Calculated properties

formula	space group	case	method	remark	maximum zone-center phonon frequency (no LO-TO splitting) [cm-1]	lab value
magnesium tin lead bromide MgSnPbBr6	P312	under 2 GPa	PBEsol	without LO-TO splitting	234	-
Hf3Cu4Ga2 intermetallic	P-62m	-	PET-OMAD-S (machine-learned potential)	without LO-TO splitting	233	-
Ga3Al2As4Bi	R3m	-	PET-OMat-S (machine-learned potential)	without LO-TO splitting	340	-
sodium bismuth hafnium oxide NaBiHf2O6	P4mm	-	MACE-MPA-0+D3(BJ) (machine-learned potential)	without LO-TO splitting	788	-
MnRh2Ge	Fm-3m	on the lattice of MnCo2Ge	SevenNet-0 (machine-learned potential)	without LO-TO splitting	291	-
ordered Mg0.75Zn0.25O	Cmmm	-	rigid-ion Morse (force field)	without LO-TO splitting	704	-
Mo2Cu intermetallic	P-3m1	-	EAM (force field)	without LO-TO splitting	219	-
FeCu2PtNi4 intermetallic	P4mm	-	MACE-MPA-0 (machine-learned potential)	without LO-TO splitting	253	-
SnSiGe2	I-42d	-2% biaxial strain in the (001) plane	GFN1-xTB (tight binding)	without LO-TO splitting	372	-
Ge3C	P3m1	-	vdW-DF-C09	without LO-TO splitting	602	-
barium titanate	Amm2	biaxially strained by -1.2% in the (100) plane	rigid-ion Morse (force field)	doubtful; without LO-TO splitting	658	unstrained BaTiO3 (Amm2): highest zone-centre phonon = 532 cm⁻¹ (Raman scattering)
1T-hafnium diselenide	-	biaxially strained by -1.5% in the (0001) plane	optB86b-vdW	without LO-TO splitting	223	-